Calculated properties

Crystal	Space group	System	measured	Theory	Remark	Result
ordered Cd₀.₂₅Zn₀.₇₅Se	P4̄3m, no. 215	-	-	PET-MAD-S 1.6 (machine-learned potential)	-	volume 24.2 Å³ per atom
K2UO4	I4/mmm	-	-	HISS+SOC	-	computed band gap 4.18 eV
Nb3VC2Si2	Pm	-	-	PBEsol	-	phonon-limited resistivity at 300 K 28.3 μΩ cm
stannite CuZn2InS4	I-42m	-	-	HSE06	-	lowest optical phonon at the zone centre (negative if imaginary) 82.55 cm⁻¹
Au-In compound AuIn₂	P4/mmm, no. 123	-	AuIn2 (Fm-3m): volume 22.91 Å³/atom (diffraction)	r2SCAN-L	-	volume 24.1 Å³ per atom
Cu₂GeS₃ (copper germanium sulphide)	Cmc2₁, no. 36	-	Cu2GeS3 (Cc): band gap 1.65 eV (powder, 295 K, quantum-efficiency edge)	HSE06	-	computed smallest direct gap 1.501 eV; hole mass (harmonic mean over directions) 0.685 m_e
Nb-Mo-Pt compound NbMo₂Pt	P4/mmm, no. 123	-	-	TM	-	formation energy -0.15 eV per atom
ScNbAl4	F-43m	-	-	HSE06	-	lowest optical phonon at the zone centre (negative if imaginary) 141.4 cm⁻¹
As1 Bi1 P1 Sb1 Ti4	P2/m, no. 10	-	-	r2SCAN+SOC	doubtful: it includes the strain energy of another functional's geometry	formation energy -0.76 eV per atom
Sc-Cd-In compound Sc₂CdIn	Fm3̄m, no. 225	-	-	SevenNet-0 (machine-learned potential)	without LO-TO splitting	highest zone-center phonon 140 cm⁻¹
S5 Sn3 Te1	P31m, no. 157	-	-	LDA	-	computed band gap 0.69 eV
MnAlTe (manganese aluminum telluride)	F4̄3m, no. 216	on the lattice of MnRhTe	-	r²SCAN	without LO-TO splitting	highest zone-center phonon 256 cm⁻¹
AgZn2AlSe2S2	Fmm2	-	-	LDA	-	energy of mixing from AgZn2AlSe4 and AgZn2AlS4 in the I-42m structure 7.084 meV/atom
S5 Se1 Sn2 Zr1	P3m1, no. 156	-1.6% biaxial strain in the (0001) plane	-	PET-OMat-S+D3(BJ) (machine-learned potential)	without LO-TO splitting	highest zone-center phonon 361 cm⁻¹
B1 Ga4 P4 Sb1	R3m, no. 160	at 9 GPa	-	LDA	-	density of states within about 0.2 eV of the Fermi level 0.113 states/eV per atom
MgHg4Te5	I-4m2	-	-	HISS	-	volume 34.4 Å³ per atom
Nb-Mo-Ru-Rh compound Nb₃Mo₃RuRh	Pmm2, no. 25	-	-	r²SCAN	-	volume 16.1 Å³ per atom
Sr3Ag2Mg2P4	P-3m1	-	-	PBEsol	-	bulk modulus 61 GPa
Al3 As1 Ga1 Sb3	Amm2, no. 38	at 4 GPa	-	PBEsol	-	lowest optical phonon at the zone centre (negative if imaginary) 33.17 cm⁻¹
solid hydrogen peroxide (HO)	-	-	-	rVV10	-	computed smallest direct gap 4.327 eV
ordered Mg₀.₇₅Hg₀.₂₅O	P4/mmm, no. 123	-	-	rMS-RPBEl	-	density of states within about 0.2 eV of the Fermi level 0.055 states/eV per atom
α-GeTe	R3m	-	highest zone-centre phonon 122 cm⁻¹ (rhombohedral, A1 mode, Raman)	r²SCAN	without LO-TO splitting	highest zone-center phonon 157 cm⁻¹
MgHg₃ZnTe₅ (magnesium mercury zinc telluride)	R3m, no. 160	-2.4% uniaxial strain along [11-20]	-	HISS	-	volume 32.9 Å³ per atom
NaRhSe2	R-3m	-	-	HSE06	-	formation energy -0.91 eV per atom
AuAgCl₆ (gold silver chloride)	R3̄, no. 148	-0.5% biaxial strain in the (0001) plane	-	PBEsol	-	volume 23.5 Å³ per atom
Cu-Zn-Al compound Cu₅ZnAl₂	Cmmm, no. 65	on the lattice of Ni5ZnAl2	-	PBEsol	-	density of states within about 0.2 eV of the Fermi level 0.233 states/eV per atom
PtNi2Zn	I-4m2	-	-	MACE-MPA-0 (machine-learned potential)	-	elastic constant C44 93.24 GPa; Poisson's ratio (Hill average) 0.341; longitudinal speed of sound in a polycrystal 4.706 km/s; transverse speed of sound in a polycrystal 2.311 km/s; elastic Debye temperature 330.6 K
CdB2SiO6	R-3	-	-	PBEsol	-	formation energy -2.33 eV per atom
ZrVAl2	P4/mmm	on the lattice of TiVAl2	-	r²SCAN	doubtful	phonon-limited resistivity at 300 K 16.4 μΩ cm
C2 N2 Ni1 S2	P1̄, no. 2	-	C2 N2 Ni1 S2 (C2/m): volume 15.96 Å³/atom (2 K, diffraction)	r2SCAN+rVV10	-	volume 15.6 Å³ per atom
Ge1 Mg2 N4 Sn1	Pmn2₁, no. 31	-1% uniaxial strain along [100]	-	r2SCAN+D3(BJ)-ATM	-	computed smallest direct gap 1.964 eV
Co₂B (dicobalt boride)	I4/mcm, no. 140	+1.6% biaxial strain in the (001) plane, other dimensions held	unstrained Co2B (tetragonal CuAl2-type, I4/mcm): ordered moment 0.8 μB (for Co)	LDA	-	density of states within about 0.2 eV of the Fermi level 1.149 states/eV per atom; spin polarisation near the Fermi level -51.06 %; largest spin moment on one atom 0.925 μB